How well do first-principles methods describe K3CdB5O10 (P21/c)?

Volume: calculated: optB86b-vdW 13.43 Å³/atom; r2SCAN0 13.32 Å³/atom; MS2 14.15 Å³/atom; BEEF-vdW 14.84 Å³/atom; HSE06+D3 13.24 Å³/atom; vdW-DF-cx 13.7 Å³/atom; r2SCAN+D4 13.27 Å³/atom; optB88-vdW 13.48 Å³/atom; r2SCANh 13.4 Å³/atom; rVV10 13.58 Å³/atom; r2SCAN+D3 13.18 Å³/atom; SCAN 13.59 Å³/atom; r2SCAN meta-GGA 13.47 Å³/atom; rev-vdW-DF2 13.69 Å³/atom | measured: 13.75 Å³/atom (296 K, diffraction)